HfSnW2O10 (space group Cm) by HSE06 hybrid DFT => calculated min. direct gap 1.681 eV
C10H6B2F4N4 (space group C2/m), pressure: 4 GPa by evGW0@r²SCAN => calculated min. direct gap 6.633 eV
lithium trichlorostannate (space group P1) by HSE06 hybrid DFT => calculated min. direct gap 4.345 eV
Na2H11PO8 (space group Pmn21), +3% strain along [100], no Poisson relaxation by OFR2 => calculated min. direct gap 5.251 eV
Zr3TiO8 (space group I-42m), (001)-plane biaxial strain: +1.6%, cell clamped out of plane by GW (G0W0 from r²SCAN) => calculated min. direct gap 5.237 eV
H2Zn2O3 (space group P-3m1) by rev-vdW-DF2+SOC => calculated min. direct gap 1.572 eV
C4H12Si (space group Pnma), at 6 GPa by DD-PBE0 => calculated min. direct gap 9.669 eV
SrAl2As2 (space group R-3m) by r²SCAN+rVV10 => calculated min. direct gap 1.029 eV
NaAu3ZrSe2S2 (space group Cmm2), lattice parameters set to NaAg3ZrSe2S2 values by DFT-LDA (remark: doubtful: the gap is so narrow that the bands may be crossed or inverted) => calculated min. direct gap 0.219 eV
zinc selenogallate (space group Fd-3m), uniaxial strain ε = -3% along [110] by HSE06 hybrid DFT => calculated min. direct gap 1.449 eV, energy difference ΔE with respect to the unstrained lattice 5.461 meV per atom, tension-positive uniaxial stress -2.671 GPa [observed: unstrained ZnGa2Se4 (defective stannite, I-42m): band gap 2.32 eV (single crystal, 298 K, optical absorption)]
indium(II) sulfide (space group Pnnm), +1.12% shear, axes [010] and [100] by HSE06 hybrid DFT => calculated min. direct gap 2.467 eV, median optical transition energy 5.058 eV [observed: unstrained InS (orthorhombic, Pnnm): smallest direct gap 2.58 eV (single crystal, 10 K, optical absorption)]
Cs2InBiI6 (space group R3) by LC-ωPBE => calculated min. direct gap 6.723 eV
AgAuS2 (space group C2/m), +2.25% biaxial strain in the (010) plane, other dimensions held by HSE06+D3(BJ) (remark: doubtful) => calculated min. direct gap 1.679 eV
Ca2CdSbBi (space group Cmc21) by HSE06 hybrid DFT => calculated min. direct gap 0.651 eV
ZrS2 (space group P63mc) by rev-vdW-DF2 => calculated min. direct gap 1.478 eV
C10H2F4O2S (space group P-1), pressure: 4 GPa by DD-RSH-CAM => calculated min. direct gap 5.815 eV
InGaTe2 (space group P3m1) by TASK => calculated min. direct gap 1.247 eV
Cd2HgO3 (space group Imm2) by HSE06 hybrid DFT => calculated min. direct gap 0.334 eV
Bi2MoO6 (space group Aea2) by HSE06 hybrid DFT => calculated min. direct gap 3.057 eV
Mg2Zn3Se4Te (space group Imm2) by DFT-LDA => calculated min. direct gap 1.223 eV
Hf3Si2O10 (space group R-3m), lattice parameters set to Hf3V2O10 values by r2SCAN meta-GGA => calculated min. direct gap 2.640 eV
Cu3NbSeTe3 (space group R3m) by HSE06 hybrid DFT => calculated min. direct gap 2.247 eV, harmonic mean of the directional hole effective masses 0.405 mₑ
SrInAgSSe2 (space group Cmcm) by r2SCAN meta-GGA => calculated min. direct gap 0.804 eV
TeSe2 (space group R-3m) by HSE06+D3(BJ) => calculated min. direct gap 0.340 eV
carbon (space group C2/m) by r²SCANh => calculated min. direct gap 5.699 eV [observed: C (diamond, Fd-3m): smallest direct gap 7.3 eV (298 K)]
MgGeIn2O5 (space group P3m1) by HSE06 hybrid DFT => calculated min. direct gap 2.345 eV, median optical transition energy 7.143 eV
n-decane (C10H22) by HSE06+D3 => calculated min. direct gap 8.171 eV
HgCd3S4 (space group R3m) by DFT (PBEsol) => calculated min. direct gap 0.434 eV
Cs2LiRhF6 (space group P-3m1), uniaxial strain ε = -1% along [11-20] by r2SCAN meta-GGA => calculated min. direct gap 2.818 eV
InGa5B2N8 (space group R3m) by DFT (PBEsol) => calculated min. direct gap 0.873 eV
Cs2PdTeO6 (space group P-3m1) by B3LYP => calculated min. direct gap 4.179 eV
In6AlAs2P5 (space group Cm) by HSE06 hybrid DFT => calculated min. direct gap 1.385 eV